Calculated properties

Na2Ti6O13 (C2/m)
functional: revPBE+D3
volume: 12.2 Å^3/atom
experiment: volume 12.20 Å³/atom (diffraction)